## cubic NaBaHfBiO6 [F-43m]
MACE-MPA-0 (machine-learned potential) results
average volume per atom: 14.8 Å³ per atom

## orthorhombic CaAl2HfO6 (calcium aluminum hafnium oxide) [Imm2]
revPBE results
remark: doubtful: it includes the strain energy of another functional's geometry
ΔHf: -2.99 eV/atom

## CrB-type calcium monosilicide [Cmcm], -1% uniaxial strain along [010]
DFT-PBE results
cell parameter a: 4.556 Å
cell parameter along the b axis: 10.66 Å
c-axis lattice parameter: 3.909 Å
crystallographic density Dx: 2.385 g/cm^3
average nearest-neighbor distance: 2.772 Å
min. Ca–1NN distance: 3.092 Å
experimental value: CaSi (Cmcm): a = 4.59, b = 10.795, c = 3.91 Å (diffraction, on the paper's own axes); unstrained CaSi (orthorhombic, Cmcm): density = 2.39 g/cm³ (298 K)

## La2YLuO6 [Pm], -1.6% biaxial strain in the (100) plane
DFT-PBE results
remark: doubtful
electron band mass: 1.51 mₑ

## orthorhombic TiTa3Ru4 intermetallic [Cmmm]
PET-OMat-S (machine-learned potential) results
arithmetic mean of the Voigt and Reuss shear moduli: 77.91 GPa
isotropic Young's modulus in the Voigt–Reuss–Hill (VRH) scheme: 210.7 GPa

## NiFe2 [I4/mmm]
MEAM (force field) results
arithmetic mean of the Voigt and Reuss shear moduli: 60.89 GPa
isotropic Young's modulus in the Voigt–Reuss–Hill (VRH) scheme: 163.6 GPa
isotropic Poisson ratio (VRH): 0.343
longitudinal wave velocity of the polycrystalline aggregate: 5.604 km s⁻¹
polycrystalline transverse sound velocity: 2.738 km s⁻¹
Debye temperature derived from elastic moduli: 404.4 K
experimental value: NiFe2 (alloy, Fm-3m): Debye temperature = 372.7 K (from elastic constants, from ultrasonic elastic constants at 298 K)

## cubic potassium thioantimonate (K3SbS4) [I-43m]
DFT-PBEsol results
electron band mass: 0.51 mₑ

## trigonal zirconium disulfide (ZrS2) [P-3m1], -0.5% biaxial strain in the (0001) plane
DFT (LDA) results
electron band mass: 0.51 mₑ